DFT results

TaWS2Se2 (space group P3m1), -0.75% biaxial strain in the (0001) plane by r2SCAN+rVV10 (remark: doubtful: the average over energy may be far from the value at the Fermi level itself, and can even change the other way) => density of states within about 0.2 eV of the Fermi level 0.414 states/eV per atom
layered hexagonal AlN (space group P63/mmc), +0.75% biaxial strain in the (10-10) plane by rev-vdW-DF2 => volume 10.0 Å³/atom [experiment: unstrained AlN (P63mc): volume = 10.43 Å³/atom (diffraction)]
Al₇InN₈ (space group P3m1, #156) by DFT-PBEsol => lattice constant a 3.159 Å, lattice constant c 20.45 Å, density 3.907 g/cm³, mean distance to the nearest neighbour 1.905 Å, shortest distance from In to its first shell of neighbours 2.055 Å, longest distance from In to its first shell of neighbours 2.190 Å
stannite-type Cu₂Se₄SnZn by DFT-PBEsol => melting point 784.7 K [experiment: Cu2Se4SnZn (I-4): melting point = 796 °C (incongruent)]